First-principles data

At the r2SCAN+rVV10 level, HoZrSb [I4/mmm] shows a crystal density of 8.47 g/cm3, an energy above the lowest-energy combination of other phases of -17 meV per atom and a total DOS at the Fermi energy of 0.93 per eV per atom.
At the r²SCAN level, hydrogen at an interstitial site (H<sub>i</sub>) in Al1 C1 Ta3 [Cmcm] (remark: in a cell of 20 atoms) shows a binding energy of a single interstitial H atom of 0.11 eV and a relaxation volume of one H interstitial of 1.4 Å3.
At the r²SCAN level, O4 Pr1 Ta1 [P2<sub>1</sub>/c] shows an average volume per atom of 13 Å3/atom.
According to RPBE, the (114) Mg1 Rh1 Sn4 surface [I4/mcm] has a work function of 3.9 eV.
According to r2SCAN+rVV10, Sb1 Te2 Y3 [I4/mmm] has a shear modulus G of 35 GPa and a Young's modulus of elasticity of 88 GPa.
At the r²SCAN level, the (001) Au4 Ca2 Zn3 surface [Cmcm] shows a r2SCAN molecular adsorption energy of H<sub>2</sub> of -0.08 eV.
According to r2SCAN+rVV10, against HSE06's band edges, interstitial Cl in Sn3WO6 [C2/c] has a defect donor level below the conduction band edge of 1.24 eV, an acceptor transition level relative to the valence band maximum of 1.41 eV and a distance of the deepest charge transition level from the closer band edge of 1.24 eV.
At the r²SCAN level, the (201) B1 Ru1 Ta1 surface [Pmma] shows a surface energy of 3.1 J/m^2.
At the r²SCAN level, the (001) Si1 W1 Zr1 surface [Pnma] shows a surface energy of 2.6 J/m^2.
According to r2SCANh, MAX-phase Ti<sub>2</sub>GaN has a theoretical electronic band gap of 0.0 eV.
According to r2SCAN+rVV10, Na1 Nb2 Se3 Te1 [P3m1] has an energy barrier for interlayer sliding of 1.93 meV/Å² and an interlayer sliding barrier (at the harder gap if there are two) of 1.93 meV/Å².
According to r2SCAN+rVV10, Mg2 Rh1 [I4/mmm] has a shear modulus G of 49 GPa and a Young's modulus of elasticity of 120 GPa.
In the lab, Gd2 Ni7 (R-3m) shows a volume of 14.26 Å³/atom (diffraction). At the r²SCAN level, Gd2 Ni7 [R-3m] shows an average volume per atom of 14 Å3/atom.
According to HSE06, on the structure from r2SCAN+U, As1 Ni1 O3 [P-31m] has an optical dielectric constant of 3.89.
At the r²SCAN level, the (121) Ga4 Mg4 Nd3 surface [Immm] (remark: on (121), with the saddle 0.21 eV below the gas) shows a r2SCAN H<sub>2</sub>(g) dissociative chemisorption barrier of 0 eV.
At the r²SCAN level, La3Ni3Zn [Cmcm] shows a theoretical electronic band gap of 0.0 eV.
At the r2SCAN+rVV10 level, the (10-2) N9 P1 S1 surface [P2<sub>1</sub>/c] shows a surface energy of 0.1 J/m^2.
At the r2SCAN+rVV10 level, the (010) In1 Te3 surface [Cmcm] shows a surface energy of 0.2 J/m^2.
At the LDA level, HfAl4C4 [P-3m1] shows a total magnetic moment per atom of 0.0 μB/atom.
Experiment gives Bi2 Ge1 Te4 (R-3m) a density of 7.512 g/cm³ (trigonal, X-ray density). According to r2SCAN+rVV10, Bi2 Ge1 Te4 [R-3m] has a crystal density of 7.28 g/cm3, an energy above the lowest-energy combination of other phases of 23 meV per atom and a cohesive energy E<sub>c</sub> of 2.91 eV/atom.
According to vdW-DF-cx, Cs1 O2 Tl1 [R-3m] has a crystal density of 8.48 g/cm3 and an energy above the lowest-energy combination of other phases of 6 meV per atom.
According to r2SCAN+U, Fe1 O8 W2 Y1 [P-1] has a shear modulus G of 67 GPa and a Young's modulus of elasticity of 176 GPa.
At the HSE06 level, Cu2MgSiTe4 [I-42m] shows a theoretical electronic band gap of 1.6 eV.
According to r2SCAN+rVV10, Na6 Se7 Si2 [C2/c] has a B<sub>0</sub> of 25 GPa.
At the r²SCAN level, the (100) double perovskite Ba<sub>2</sub>ZnWO<sub>6</sub> surface shows a surface energy of 1.2 J/m^2.
At the r²SCAN level, Mg1 O1 Ti3 [Cmcm] shows an elongation of the Wulff shape of 1.04, a flatness of the Wulff construction of 1.048, a dominant facet family's share of the equilibrium crystal shape (ECS) area of 22 %, an average surface energy of the equilibrium crystal shape of 1.69 J/m^2, a formation energy at a particle size of 5 nm of -0.873 eV/atom and a particle sphericity from the Wulff construction of 0.95.
According to PBEsol, Ga16 Rh7 Zr6 [Fm-3m] has a theoretical electronic band gap of 0.0 eV.
Experiment gives Mn3SnN (Pm-3m) a saturation moment per atom of 0.396 μB (perovskite, ferromagnetic, per Mn atom). According to r²SCAN, antiperovskite Mn<sub>3</sub>SnN (remark: the magnetic order is undecided) has a total magnetic moment per atom of 0.7 μB/atom.
At the r²SCAN level, the (211) Al1 Y1 surface [Pm-3m] (remark: perhaps lowered by a distortion) shows a surface energy of 1.1 J/m^2.
In the lab, Al0.5In0.5N (alloy, wurtzite, P63mc) shows an optical gap of 2.56 eV (film, sputtered on sapphire, degenerate n-type 10^20-10^21 cm-3, Burstein-Moss shifted). At the evGW0 from r2SCAN level, InAlN2 [Pna21] shows an evGW0 direct band gap of 3.21 eV.
According to r²SCAN, Ba3 O5 Si1 [I4/mcm] has a static k value of 23.
At the r²SCAN level, Mg4 Pd2 Sr1 [P4<sub>2</sub>/mnm] shows a B<sub>0</sub> of 54 GPa.